hybrid DFT (HSE06) run on TiGaSi in Cmcm finished: E_f = -0.54 eV/atom
CHGNet 0.3.0 (machine-learned potential) run on cubic ZrC, uniaxial [111] strain of -2% finished: mean atomic volume = 13.1 Å^3/atom; vs expt.: unstrained ZrC (Fm-3m): volume = 12.98 Å³/atom (298 K, diffraction)
DFT (PBEsol) run on GaAlBSb3 in C2221 finished: bulk modulus B = 65 GPa
DFT (PBEsol) run on LuScTi4Co6 in I4/mmm, at 7.5 gigapascals finished: wavenumber of the lowest-lying optical phonon at the Brillouin zone centre (negative if imaginary) = 87.01 1/cm
hybrid DFT (HSE06) run on Hf2RhAu3 in P4mm, uniaxial [110] strain of +1% finished: mean atomic volume = 17.9 Å^3/atom
MS2 run on CdSe in Fm-3m, (110) biaxial strain, ε = -2.4% finished: mean atomic volume = 22.1 Å^3/atom; vs expt.: unstrained CdSe (P63mc): volume = 28.05 Å³/atom (diffraction)
SevenNet-0 (machine-learned potential) run on Ba2SrSc4O9 in R-3m finished: G_H = 61.69 GPa, polycrystalline Young's modulus (Hill) = 158.1 GPa, second-order elastic constant C11 = 222.2 GPa, second-order elastic constant C12 = 78.24 GPa, second-order elastic constant C13 = 58.83 GPa, second-order elastic constant C33 = 247.1 GPa
optB88-vdW run on HfTe2 in P63mc (remark: without LO-TO splitting) finished: highest-frequency Γ mode without LO–TO splitting = 176 1/cm
hybrid DFT (HSE06) run on SrMgSn3 in I-4m2 finished: mean atomic volume = 29.9 Å^3/atom
r²SCAN+D3(BJ) run on 1T-HfSe2 finished: a-axis length = 3.744 angstrom, unit-cell edge length c = 6.199 angstrom, crystal density = 7.424 g/cm³, avg. NN distance r_NN = 2.662 angstrom, min. Hf–1NN distance = 2.662 angstrom, maximum first-shell Hf–neighbour separation r_max = 2.662 angstrom; vs expt.: a = 3.748, c = 6.159 Å (octahedral coordination), density = 7.46 g/cm³
DFT (r2SCAN) run on Ge7C in Amm2, -0.8% biaxial strain in the (001) plane (remark: without LO-TO splitting) finished: highest-frequency Γ mode without LO–TO splitting = 540 1/cm
BEEF-vdW run on W3TiCN3 in P4mm, at the lattice parameters of Hf3TiCN3 finished: DOS near E_F (about ±0.2 eV) = 0.536 states/eV per atom